First-principles data

According to SevenNet-l3i5 (machine-learned potential), cadmium sulfate [F-43m] (at p = 1.5 GPa) has a volume of 23.9 Å³ per atom. When CdSO4 (Pmn21) at ambient pressure is measured, the volume is 12.12 Å³/atom (diffraction).
At the DFT (PBE) level, Zr2AlN [P63/mmc] (under biaxial strain of +0.8% in the (0001) plane) shows a volume of 16.8 Å³ per atom.
According to rev-vdW-DF2, Sr2NbTiO6 [P4/mmm] has a volume of 12.8 Å³ per atom.
According to PET-MAD-S 1.6 (machine-learned potential), ferroelectric LiTaO3 [R3c] (-1% biaxial strain in the (0001) plane) has a volume of 10.3 Å³ per atom. As measured, unstrained LiTaO3 (R3c) has a volume of 10.56 Å³/atom (diffraction).
At the DFT (PBE) level, CoRh [P-6m2] shows a volume of 12.8 Å³ per atom.
According to rSCAN, Ga3P2As [I-4m2] has a volume of 21.3 Å³ per atom.
According to GFN1-xTB (tight binding), GeSi4C5 [Cm] has a volume of 11.5 Å³ per atom.
According to r²SCAN+D3(BJ), BiSe2 [C2/m] has a volume of 27.8 Å³ per atom.
At the Tersoff (force field) level, GeSi2 [C2/m] (+3% uniaxial strain along [100]) shows a volume of 21.2 Å³ per atom.
According to PET-OMat-S (machine-learned potential), NaCl-type neodymium monosulfide has a volume of 23.8 Å³ per atom. Experiment gives it a volume of 22.92 Å³/atom (diffraction).
At the PET-OMat-S (machine-learned potential) level, MgCd2ZnS4 [Cm] shows a volume of 23.8 Å³ per atom.
At the GFN1-xTB (tight binding) level, CoNi3Si8 [C2/m] (uniaxially strained by +1% along [010]) shows a volume of 14.6 Å³ per atom.